Computed values

| compound | symmetry | system | experiment | method | remark | result |
|---|---|---|---|---|---|---|
| Al<sub>2</sub>Cu<sub>2</sub>SeS<sub>3</sub> | Pm | - | - | GGA-PBEsol | - | average high-frequency dielectric constant 5.097; directionally averaged long-wavelength refractive index 2.258 |
| Pd<sub>6</sub>GeSi<sub>2</sub> | P-6 | - | - | SevenNet-l3i5 (machine-learned potential) | without LO-TO splitting | ω<sub>max</sub>(Γ) 343 1/cm |
| Cu<sub>2</sub>CsF<sub>3</sub> | Immm | - | - | HSE | - | electron effective mass m* 0.56 m₀ |
| BaSe2S | P-421m | -2% uniaxial strain along [100] | - | r²SCAN | - | volume 28.0 Å³/atom |
| Ga<sub>8</sub>PAs<sub>3</sub>Sb<sub>4</sub> | R3m | on the lattice of Al8PAs3Sb4 | - | MS0 | - | calculated VBM–CBM gap 0.00 eV |
| Al<sub>8</sub>P<sub>4</sub>As<sub>3</sub>Sb | P3m1 | - | - | SevenNet-0 (machine-learned potential) | - | lowest q = 0 optical phonon frequency ν<sub>opt</sub> (minus sign if imaginary) 33.03 1/cm |
| CdZn5Se6 | P3m1 | - | CdZn5Se6 (alloy, F-43m): thermal conductivity 3.946 W/(m K) (295 K, photopyroelectric diffusivity and effusivity) | r²SCAN | - | lowest q = 0 optical phonon frequency ν<sub>opt</sub> (minus sign if imaginary) 27.92 1/cm; Tr(κ<sub>L</sub>)/3 at 300 K 7.739 W/(m K); 300 K lattice thermal conductivity (LTC) transverse to the c axis 8.978 W/(m K); average lattice thermal conductivity of the isotopically pure crystal at 300 K 8.066 W/(m K) |
| Al<sub>2</sub>CuAgO<sub>4</sub> | P-6m2 | -1% biaxial strain in the (0001) plane | - | vdW-DF-cx | - | calculated smallest direct gap 1.984 eV |
| SnInAgTe<sub>4</sub> | I-4 | - | - | PBEsol+D3(BJ) | - | electron effective mass m* 0.08 m₀ |
| In<sub>6</sub>P<sub>3</sub>AsSb<sub>2</sub> | P3m1 | - | - | LDA | - | volume 28.2 Å³/atom |
| AgPdRhTi | Pmmm | - | - | LDA | - | density of electronic states g(E) within roughly 0.2 eV on either side of the Fermi level 0.340 states/eV per atom; average v<sub>F</sub> 2.834 10⁵ m/s |
| ordered Sn<sub>0.5</sub>Ge<sub>0.25</sub>Si<sub>0.25</sub> | R3m | +3% biaxial strain in the (0001) plane | - | GFN1-xTB (tight binding) | - | volume 28.8 Å³/atom |
| Pd<sub>3</sub>Zn<sub>6</sub>IrRu<sub>2</sub> | Cmmm | - | - | HSE | - | formation energy from the elements -0.36 eV per atom |
| Ta2NbMoS8 | Pmm2 | - | - | HSE06+D3(BJ) | - | density of electronic states g(E) within roughly 0.4 eV on either side of the Fermi level 0.375 states/eV per atom |
| GaCr<sub>2</sub>B | P6<sub>3</sub>/mmc | - | - | HSE | - | lowest q = 0 optical phonon frequency ν<sub>opt</sub> (minus sign if imaginary) 118.9 1/cm |
| PbCaTe<sub>2</sub> | Cmmm | - | - | PET-OMat-S (machine-learned potential) | - | volume 34.2 Å³/atom |
| Al<sub>4</sub>Pd<sub>2</sub>Zn | Cmmm | - | - | PET-OMat-S (machine-learned potential) | without LO-TO splitting | ω<sub>max</sub>(Γ) 319 1/cm |
| hcp Hf | - | -0.5% biaxial strain in the (10-10) plane | unstrained Hf (hcp, P63/mmc): band gap 0 eV (a metal, no gap) | HSE | - | calculated VBM–CBM gap 0.00 eV |
| VZr | P4/nmm | - | - | LDA | - | calculated VBM–CBM gap 0.00 eV |
| Zr<sub>3</sub>Ti<sub>2</sub>S<sub>4</sub>Se<sub>6</sub> | P3m1 | - | - | r2SCAN+rVV10 | - | formation energy from the elements -1.55 eV per atom |
| Sc3In2GaN6 | Amm2 | - | - | r²SCAN | - | formation energy from the elements -1.04 eV per atom |
| Al<sub>2</sub>Co<sub>3</sub>Ti | P4/mmm | - | - | GGA-PBEsol | - | formation energy from the elements -0.57 eV per atom |
| MoNi | Pmma | +2.25% shear strain between [001] and [100] | - | HSE | - | lowest q = 0 optical phonon frequency ν<sub>opt</sub> (minus sign if imaginary) 51.13 1/cm |
| Al<sub>9</sub>WTi<sub>2</sub> | Fmmm | - | - | EAM (force field) | doubtful: it relaxed to a cell whose proportions differ from the given one's by over 8% | bulk modulus 77 GPa |
| Ga<sub>2</sub>InP<sub>3</sub> | I-4m2 | - | - | PET-OMat-S (machine-learned potential) | - | volume 22.6 Å³/atom |
| ZrIn<sub>3</sub>Y<sub>3</sub>Te<sub>8</sub> | R-3m | - | - | LDA | doubtful: it includes the strain energy of another functional's geometry | formation energy from the elements -0.90 eV per atom |
| Y<sub>2</sub>C<sub>3</sub>N<sub>6</sub> | C2/m | -1.5% biaxial strain in the (001) plane | - | HSE | - | calculated VBM–CBM gap 3.54 eV |
| CoZn3Te4 | P-42m | - | - | GGA-PBEsol | - | Voigt–Reuss–Hill shear modulus 23.12 GPa; Young's modulus (Voigt–Reuss–Hill average) 60.36 GPa; elastic stiffness c11 72.75 GPa; elastic stiffness c12 42.73 GPa; elastic stiffness c13 41.33 GPa; elastic stiffness c33 69.69 GPa |
| RuSrSi<sub>3</sub> | I4mm | - | - | AM05 | - | volume 17.7 Å³/atom |
| PtTl<sub>2</sub>Br<sub>5</sub>Cl | I4mm | - | - | SCAN+rVV10 | - | calculated VBM–CBM gap 1.36 eV |
| AgRb<sub>5</sub>C<sub>2</sub>O<sub>6</sub>F<sub>2</sub> | Pm | - | - | LDA | - | electron effective mass m* 0.68 m₀ |
| CsYCdCl6 | P312 | - | - | PBE0-1/3 | - | calculated VBM–CBM gap 7.08 eV |